| Compound | Space group | Case | experiment | Functional | Remark | Result |
|---|---|---|---|---|---|---|
| Ca₂H₂ClBr | P4mm | - | - | PET-MAD-S 1.6+D3(BJ) (machine-learned potential) | - | Voigt–Reuss–Hill shear modulus 24.32 GPa; Young's modulus (Voigt–Reuss–Hill average) 59.14 GPa; elastic stiffness constant C11 93.48 GPa; elastic stiffness constant C12 19.17 GPa; elastic stiffness constant C13 27.01 GPa; elastic stiffness constant C33 29.23 GPa |
| wurtzite InAs | P6₃mc | - | InAs (F-43m): shear modulus 28 GPa, Young's modulus 76 GPa (polycrystal) | PET-MAD-S 1.6+D3(BJ) (machine-learned potential) | - | Voigt–Reuss–Hill shear modulus 26.20 GPa; Young's modulus (Voigt–Reuss–Hill average) 68.34 GPa; elastic stiffness constant C11 95.24 GPa; elastic stiffness constant C12 44.37 GPa; elastic stiffness constant C13 32.64 GPa; elastic stiffness constant C33 114.3 GPa |
| In₂GeSiO₇ | Cm | - | - | MACE-MPA-0 (machine-learned potential) | - | Voigt–Reuss–Hill shear modulus 51.88 GPa; Young's modulus (Voigt–Reuss–Hill average) 137.2 GPa; Poisson's ratio νH in the Hill approximation 0.323; speed of sound (longitudinal, polycrystalline) 6.202 km/s; isotropic aggregate VS 3.172 km/s; Debye temperature derived from elastic moduli 450.5 K |
| Ga₂InLuO₆ | Cm | - | - | SevenNet-l3i5 (machine-learned potential) | - | Voigt–Reuss–Hill shear modulus 55.94 GPa; Young's modulus (Voigt–Reuss–Hill average) 144.3 GPa; Poisson's ratio νH in the Hill approximation 0.290; speed of sound (longitudinal, polycrystalline) 5.198 km/s; isotropic aggregate VS 2.826 km/s; Debye temperature derived from elastic moduli 405.0 K |
| geikielite (MgTiO3) | R-3 | - | - | PBE | - | Voigt–Reuss–Hill shear modulus 83.92 GPa; Young's modulus (Voigt–Reuss–Hill average) 214.4 GPa; elastic stiffness constant C11 311.5 GPa; elastic stiffness constant C12 131.2 GPa; elastic stiffness constant C13 80.22 GPa |
| Hf8C5 | R-3m | - | - | PET-MAD-S 1.6 (machine-learned potential) | - | Voigt–Reuss–Hill shear modulus 118.9 GPa; Young's modulus (Voigt–Reuss–Hill average) 277.8 GPa; elastic stiffness constant C11 322.3 GPa; elastic stiffness constant C12 57.01 GPa; elastic stiffness constant C13 50.15 GPa; elastic stiffness constant C33 296.1 GPa |
| ordered InGa₀.₅Al₀.₅O₃ | Cm | - | - | SevenNet-l3i5+D3(BJ) (machine-learned potential) | - | Voigt–Reuss–Hill shear modulus 50.14 GPa; Young's modulus (Voigt–Reuss–Hill average) 136.3 GPa; Poisson's ratio νH in the Hill approximation 0.359; speed of sound (longitudinal, polycrystalline) 6.219 km/s; isotropic aggregate VS 2.913 km/s; Debye temperature derived from elastic moduli 428.0 K |
| ordered Zr₀.₅Ti₀.₅Si₀.₇₅Ge₀.₂₅ | Pm | - | - | PET-OMat-S (machine-learned potential) | - | Voigt–Reuss–Hill shear modulus 78.81 GPa; Young's modulus (Voigt–Reuss–Hill average) 198.0 GPa |
| MnMg₄N₄ | P4̄3m | - | - | PET-OMat-S (machine-learned potential) | - | Voigt–Reuss–Hill shear modulus 47.92 GPa; Young's modulus (Voigt–Reuss–Hill average) 126.0 GPa; elastic stiffness constant C11 204.2 GPa; elastic stiffness constant C12 68.22 GPa; elastic stiffness constant C44 37.80 GPa; Poisson's ratio νH in the Hill approximation 0.315 |
| LuScAl2O6 | P4/mmm | - | - | MACE-MPA-0 (machine-learned potential) | - | Voigt–Reuss–Hill shear modulus 131.1 GPa; Young's modulus (Voigt–Reuss–Hill average) 325.1 GPa; elastic stiffness constant C11 403.8 GPa; elastic stiffness constant C12 110.7 GPa; elastic stiffness constant C13 110.0 GPa; elastic stiffness constant C33 408.4 GPa |
| Co₂MnWP₂ | Pmn2₁ | - | - | MACE-MPA-0 (machine-learned potential) | - | Voigt–Reuss–Hill shear modulus 100.8 GPa; Young's modulus (Voigt–Reuss–Hill average) 252.9 GPa; Poisson's ratio νH in the Hill approximation 0.254; speed of sound (longitudinal, polycrystalline) 5.529 km/s; isotropic aggregate VS 3.175 km/s; Debye temperature derived from elastic moduli 464.1 K |
| InBSb₂ | R3m | - | - | MACE-MPA-0 (machine-learned potential) | - | Voigt–Reuss–Hill shear modulus 14.35 GPa; Young's modulus (Voigt–Reuss–Hill average) 38.33 GPa; elastic stiffness constant C11 51.37 GPa; elastic stiffness constant C12 18.81 GPa; elastic stiffness constant C13 56.79 GPa; elastic stiffness constant C33 119.8 GPa |
| Zr2Co2PSb | R3m | - | - | PET-OMat-S (machine-learned potential) | - | Voigt–Reuss–Hill shear modulus 80.79 GPa; Young's modulus (Voigt–Reuss–Hill average) 204.4 GPa; elastic stiffness constant C11 249.4 GPa; elastic stiffness constant C12 91.29 GPa; elastic stiffness constant C13 94.40 GPa; elastic stiffness constant C33 246.5 GPa |
| YZnSn | Ima2 | - | - | SevenNet-0 (machine-learned potential) | doubtful: it relaxed to a cell whose proportions differ from the given one's by over 8% | Voigt–Reuss–Hill shear modulus 10.36 GPa; Young's modulus (Voigt–Reuss–Hill average) 29.40 GPa; Poisson's ratio νH in the Hill approximation 0.419; speed of sound (longitudinal, polycrystalline) 3.374 km/s; isotropic aggregate VS 1.262 km/s; Debye temperature derived from elastic moduli 149.4 K |
| ordered Cd₀.₅Zn₀.₅S | P4̄m2 | - | - | r2SCAN | - | Voigt–Reuss–Hill shear modulus 24.73 GPa; Young's modulus (Voigt–Reuss–Hill average) 66.31 GPa; elastic stiffness constant C11 109.5 GPa; elastic stiffness constant C12 36.24 GPa; elastic stiffness constant C13 60.13 GPa |
| Ga5AlP5Sb | P3m1 | - | - | PBEsol | - | Voigt–Reuss–Hill shear modulus 39.44 GPa; Young's modulus (Voigt–Reuss–Hill average) 100.8 GPa; elastic stiffness constant C11 126.1 GPa; elastic stiffness constant C12 51.43 GPa; elastic stiffness constant C13 41.77 GPa; elastic stiffness constant C33 159.9 GPa |
| FeMgF₄ | Cmmm | - | - | PBE | - | Voigt–Reuss–Hill shear modulus 36.39 GPa; Young's modulus (Voigt–Reuss–Hill average) 96.06 GPa; largest local magnetic moment (spin contribution) 3.701 μ_B |
| wurtzite AlSb | - | - | AlSb (F-43m): shear modulus 31.9 GPa, Young's modulus 83 GPa (polycrystal, 298 K) | PBE | - | Voigt–Reuss–Hill shear modulus 28.17 GPa; Young's modulus (Voigt–Reuss–Hill average) 71.01 GPa; elastic stiffness constant C11 90.87 GPa; elastic stiffness constant C12 33.15 GPa; elastic stiffness constant C13 23.15 GPa |
| ScInN2 | Imma | - | - | SevenNet-l3i5+D3(BJ) (machine-learned potential) | - | Voigt–Reuss–Hill shear modulus 95.46 GPa; Young's modulus (Voigt–Reuss–Hill average) 244.7 GPa; ω_max(Γ) of the simulation cell 576.2 1/cm; total energy with respect to the R3̄m-ordered phase 12.21 meV per atom; Poisson's ratio νH in the Hill approximation 0.282; speed of sound (longitudinal, polycrystalline) 6.958 km/s |
| ordered Ti₀.₅Zr₀.₅Mo₂N₃ | P3m1 | - | - | MACE-MPA-0 (machine-learned potential) | - | Voigt–Reuss–Hill shear modulus 156.9 GPa; Young's modulus (Voigt–Reuss–Hill average) 405.5 GPa; elastic stiffness constant C11 510.7 GPa; elastic stiffness constant C12 206.4 GPa; elastic stiffness constant C13 216.2 GPa; elastic stiffness constant C33 644.0 GPa |
| GeSi₂ | Cm | - | - | PBEsol | - | Voigt–Reuss–Hill shear modulus 58.38 GPa; Young's modulus (Voigt–Reuss–Hill average) 142.6 GPa |
| ordered Ba₀.₅Sr₀.₅RuO₃ | Amm2 | - | - | MACE-MPA-0 (machine-learned potential) | - | Voigt–Reuss–Hill shear modulus 63.92 GPa; Young's modulus (Voigt–Reuss–Hill average) 167.1 GPa |
| K2NiF4-type ZrBa₂O₄ | - | - | - | PET-MAD-S 1.6 (machine-learned potential) | - | Voigt–Reuss–Hill shear modulus 62.09 GPa; Young's modulus (Voigt–Reuss–Hill average) 157.0 GPa; elastic stiffness constant C11 222.5 GPa; elastic stiffness constant C12 50.74 GPa; elastic stiffness constant C13 63.88 GPa; elastic stiffness constant C33 197.2 GPa |
| Au4InSb | F-43m | - | - | MACE-MPA-0 (machine-learned potential) | - | Voigt–Reuss–Hill shear modulus 8.20 GPa; Young's modulus (Voigt–Reuss–Hill average) 23.84 GPa; elastic stiffness constant C11 86.75 GPa; elastic stiffness constant C12 83.27 GPa; elastic stiffness constant C44 19.77 GPa; Poisson's ratio νH in the Hill approximation 0.453 |
| TaHfC | P3m1 | - | - | SevenNet-l3i5 (machine-learned potential) | doubtful: the cell is unstable against strain in DFT | Voigt–Reuss–Hill shear modulus 79.12 GPa; Young's modulus (Voigt–Reuss–Hill average) 209.5 GPa; elastic stiffness constant C11 322.9 GPa; elastic stiffness constant C12 129.2 GPa; elastic stiffness constant C13 139.9 GPa; elastic stiffness constant C33 319.6 GPa |
| Ni₃Mn₃Fe₂ | Pmmm | - | - | PET-OMat-S (machine-learned potential) | - | Voigt–Reuss–Hill shear modulus 83.24 GPa; Young's modulus (Voigt–Reuss–Hill average) 197.2 GPa |
| Al₅Cu₄Pt | C2/m | - | - | PET-OMat-S (machine-learned potential) | - | Voigt–Reuss–Hill shear modulus 62.28 GPa; Young's modulus (Voigt–Reuss–Hill average) 159.1 GPa |
| Pd4GeSi3 | R3 | - | - | MACE-MPA-0 (machine-learned potential) | - | Voigt–Reuss–Hill shear modulus 16.54 GPa; Young's modulus (Voigt–Reuss–Hill average) 47.40 GPa; elastic stiffness constant C11 163.1 GPa; elastic stiffness constant C12 98.56 GPa; elastic stiffness constant C13 98.45 GPa; elastic stiffness constant C33 141.0 GPa |
| β-HgS | - | - | C11 81.3 GPa (β, 300 K), C12 62.2 GPa (β, 300 K), C44 26.4 GPa (β, 300 K) | PBEsol+D3(BJ) | - | Voigt–Reuss–Hill shear modulus 12.85 GPa; Young's modulus (Voigt–Reuss–Hill average) 36.20 GPa; elastic stiffness constant C11 74.54 GPa; elastic stiffness constant C12 61.86 GPa; elastic stiffness constant C44 20.54 GPa; Poisson's ratio νH in the Hill approximation 0.409 |
| ZrPbO₃ | P4mm | using the PbTiO₃ cell parameters | - | rev-vdW-DF2 | - | Voigt–Reuss–Hill shear modulus 68.37 GPa; Young's modulus (Voigt–Reuss–Hill average) 185.5 GPa; elastic stiffness constant C11 328.6 GPa; elastic stiffness constant C12 130.4 GPa; elastic stiffness constant C13 176.9 GPa; elastic stiffness constant C33 311.5 GPa |
| Ta₂Ba₂O₇ | Fd3̄m | - | - | PBE | - | Voigt–Reuss–Hill shear modulus 88.03 GPa; Young's modulus (Voigt–Reuss–Hill average) 221.5 GPa; elastic stiffness constant C11 242.4 GPa; elastic stiffness constant C12 107.9 GPa; elastic stiffness constant C44 105.4 GPa; Poisson's ratio νH in the Hill approximation 0.258 |
| Ti₂N₂O | Cmc2₁ | - | - | MACE-MPA-0+D3(BJ) (machine-learned potential) | - | Voigt–Reuss–Hill shear modulus 23.38 GPa; Young's modulus (Voigt–Reuss–Hill average) 55.79 GPa; Poisson's ratio νH in the Hill approximation 0.193; speed of sound (longitudinal, polycrystalline) 4.602 km/s; isotropic aggregate VS 2.838 km/s; Debye temperature derived from elastic moduli 370.0 K |